| crystal | space group | case | observed | theory | remark | result |
|---|---|---|---|---|---|---|
| Hf3TiN4 | R-3m | - | - | r²SCAN | - | energy of formation -1.91 eV per atom |
| KV5Se8 | Cm | - | - | r2SCAN+rVV10 | the magnetic order is undecided | largest atomic moment 1.82 μB; magnetisation 0.08 T; lead of parallel spins over the best other order -2 meV per magnetic atom |
| Sm3SbO3 | C2/m | vacancy on the O sublattice (VO) | - | r2SCAN, against HSE06's band edges | 4f levels left out | defect's deepest level, from the nearer band edge 0.45 eV |
| Cu2In2SeS3 | C2 | - | - | the study of doping limits (r2SCAN+rVV10, against HSE06's band edges) | - | n-type doping limit below the conduction-band bottom -0.19 eV; p-type doping limit above the valence-band top -0.20 eV |
| NbNiGe | Pnma | - | - | r²SCAN | - | volume 14.1 Å³ per atom |
| PdAu(213) surface | I41/amd | - | - | r²SCAN | - | work function 5.26 eV |
| LiSnP | P63mc | - | - | r2SCAN+rVV10 | - | energy of formation -0.37 eV per atom |
| Ti2CuSi4 | Cmcm | - | - | r²SCAN | - | energy of formation -0.49 eV per atom |
| NbAs | I41md | (112) surface | - | r²SCAN | - | surface energy 1.92 J/m² |
| Ca3AsP2 | P-62m | - | - | HSE | - | energy of formation -1.18 eV per atom |
| Hg7In32MoSe24 | P1 | - | - | r2SCAN+rVV10 | - | bulk modulus 35 GPa |
| CaAl2Si2 | I4/mmm | (116) surface | - | r²SCAN | - | surface energy 0.50 J/m² |
| Pb2Y2O7 | Fd-3m | - | - | r²SCAN | - | depth of the self-trapped hole's level 0.57 eV; hole self-trapping energy 0.13 eV; depth of the level of a hole self-trapped on O 0.57 eV |
| NbMo(110) surface | Pm-3m | - | - | r²SCAN | - | adsorption energy of H2O by r2SCAN -0.60 eV; adsorption energy of NH3 by r2SCAN -0.88 eV; adsorption energy of H2O less that of NH3 by r2SCAN 0.279 eV |
| Bi2In3GaSe9 | P21/m | NSP calculation | - | r2SCAN+rVV10 | - | calculated band gap 1.51 eV |
| Mn2Fe3W(PO4)6 | R3 | - | - | r2SCAN+U | - | largest atomic moment 4.33 μB; magnetisation 0.10 T; lead of parallel spins over the best other order -17 meV per magnetic atom |
| Be2SnGeP4 | I-4 | - | - | a search for surface states (r2SCAN) | may differ on a face or cut of like energy | calculated reach of empty surface states into the gap 0.56 eV; calculated reach of filled surface states into the gap 0.00 eV; calculated part of the gap that surface states fill 0.56 eV |
| AgRhS2 | P21/m | (100) surface | - | r²SCAN | - | ionization potential 5.54 eV |
| Zn8InTi7F48 | R-3 | - | - | r2SCAN0 | - | calculated band gap 0.00 eV |
| rutile SnO2 | P42/mnm | Ti on Sn's site | - | r2SCAN, against HSE06's band edges | - | defect's donor level, below the conduction-band bottom 2.49 eV; defect's deepest level, from the nearer band edge 0.35 eV |
| thortveitite-type In2Si2O7 | - | face: (0 0 1), rich: O | - | r2SCAN+rVV10 | - | surface energy of the lowest termination of (001) at the O-rich limit 1.53 J/m² |
| Au2TlBi2(20-1) surface | C2/m | - | - | r2SCAN+rVV10 | - | surface energy 0.44 J/m² |
| SbTe2 | P-3m1 | (11-21) surface | - | rev-vdW-DF2 | - | work function 4.83 eV |
| CuAu6In2 | P42/mnm | - | - | r²SCAN | - | net moment 0.00 μB per atom |
| SrO3 | Aea2 | - | - | r²SCAN | - | bulk modulus 65 GPa |
| Zn2InPN4 | I-4 | - | - | HSE | - | calculated least direct gap 3.27 eV; density 5.98 g/cm³; energy above competing phases 40 meV/atom |
| Ti2CN | P4/mmm | - | - | GGA-PBEsol | - | energy of formation -1.45 eV per atom |
| Pb2SeBr2 | P-3m1 | - | - | the RPA on parting layers (on PBEsol's orbitals, with r2SCAN+rVV10's spacing and relaxation) | - | exfoliation energy by the RPA 9.7 meV/Å² |
| Cs2RbYBr6 | Fm-3m | (110) surface | - | r²SCAN | - | ionization potential 6.46 eV |
| MgZr4N5(31-2) surface | C2/m | - | - | r²SCAN | - | work function 2.06 eV |
| B1 ThAs | - | - | bulk modulus = 118 GPa (high-pressure X-ray diffraction) | r²SCAN | - | bulk modulus 106 GPa |
| AlB2 | P6/mmm | - | Young's modulus = 412 GPa | r²SCAN | - | shear modulus 126 GPa; Young's modulus 311 GPa |